compound  space group  system  theory  remark  result  observed
Ga4N3As  P3m1  -1.5% uniaxial strain along [1-100]  optB88-vdW  -  near-Fermi-level density of states (DOS, window half-width ≈ 0.2 eV) 0.128 states/eV per atom  -
YAlN2  P3m1  on the lattice of InAlN2  PBEsol  -  calculated energy band gap 1.8 eV  -
niobium diselenide  -  nanosheet  LDA  -  near-Fermi-level density of states (DOS, window half-width ≈ 0.2 eV) 0.862 states/eV per atom  -
Ca2WMoO8  C2  -3.6% uniaxial strain along [010], other dimensions held  optB88-vdW  doubtful  CBM effective mass 6.02 mₑ  -
Bi3Sb3SeS2Te6  -  nanosheet, +0.8% biaxial strain in its plane  PBE+D3(BJ)  -  calculated minimum direct band gap 0.945 eV  -
λ-Fe2W  -  -  PBEsol  doubtful  volume 12 Å³/atom  -
Sn2SSe  Pmm2  +0.75% uniaxial strain along [001]  PBE  -  strain energy per atom 0.142 meV/atom; uniaxial normal stress (compression negative) 0.239 GPa  -
InGa2P2Sb  Imm2  -  PBE  -  volume 26 Å³/atom  -
K2TaNbO6  P4/mmm  +3.6% shear strain between [100] and [001]  PBEsol  doubtful  hole conductivity effective mass (directional harmonic mean) 1.482 mₑ  -
HfTiVN3  P3m1  at 4 GPa  r²SCAN  -  a-axis lattice constant 3.053 Å; unit-cell parameter c 7.300 Å; density 8.997 g/cc; ⟨dNN⟩ 2.124 Å; minimum distance from Hf to its nearest neighbors 2.173 Å; d_max from Hf to its first coordination shell 2.201 Å  -
Sn3SiO8  R-3  -  LDA  -  calculated energy band gap 1.7 eV  -
CdHgSe2  Pmn21  -  PBE  -  shear modulus (VRH average) 14.05 GPa; Young's modulus (Voigt–Reuss–Hill average) 38.10 GPa; Poisson's ratio (Voigt–Reuss–Hill average) 0.356; isotropic aggregate VP 3.124 km/s; isotropic aggregate VS 1.478 km/s; Debye temperature from elastic wave velocities 158.7 K  -
iron antimonate  Cmmm  +1.2% uniaxial strain along [010]  rSCAN  -  net spin moment 0.0 μB per atom  -
A15 V3Ir  Pm-3n  -  PBE  -  volume 14 Å³/atom  volume = 13.70 Å³/atom (diffraction)
β-gallium nitride  -  -  optB86b-vdW  -  volume 12 Å³/atom  GaN (P63mc): volume = 11.52 Å³/atom (diffraction)
Ni3Ag3Sn2  Pmm2  +1.6% uniaxial strain along [001]  PBE  -  near-Fermi-level density of states (DOS, window half-width ≈ 0.2 eV) 0.605 states/eV per atom; strain energy per atom 0.376 meV/atom; uniaxial normal stress (compression negative) 0.658 GPa  -
Ni3Sn2  Pnma  -2% biaxial strain in the (001) plane  PET-MAD-S 1.6 (machine-learned potential)  -  volume 14 Å³/atom  -
tetragonal SiS2  I-42d  -0.8% biaxial strain in the (001) plane  PBE  -  static dielectric constant ε0 7  -
Na6CSe  P-6m2  -  PBE  -  volume 23 Å³/atom  -
AuNi3Sn4  P2/m  -  LAK  -  near-Fermi-level density of states (DOS, window half-width ≈ 0.2 eV) 0.458 states/eV per atom  -
TiV2NbO8  Cmmm  +2.4% biaxial strain in the (100) plane  r²SCAN  -  a-axis lattice constant 6.471 Å; lattice parameter b 6.705 Å; unit-cell parameter c 6.061 Å; density 4.681 g/cc; ⟨dNN⟩ 1.971 Å; minimum distance from Ti to its nearest neighbors 1.950 Å  -
antiperovskite Ca3SnO  -  +2.25% uniaxial strain along [001]  RPBE+D3  -  lowest zone-center optical phonon frequency (negative if imaginary) 92.75 cm⁻¹  -
Sn2GeSe6  P-31m  -  PBE+D3(BJ)  -  a-axis lattice constant 6.517 Å; unit-cell parameter c 6.031 Å; density 5.868 g/cc; ⟨dNN⟩ 2.625 Å; minimum distance from Se to its nearest neighbors 2.598 Å; d_max from Se to its first coordination shell 2.718 Å  -
CdI2-type platinum diselenide  -  -4.5% biaxial strain in the (0001) plane  PBE+D3(BJ)  -  calculated energy band gap 0.0 eV  PtSe2 (1T, P-3m1): band gap = 0.62 eV (film, bilayer, scanning tunneling spectroscopy)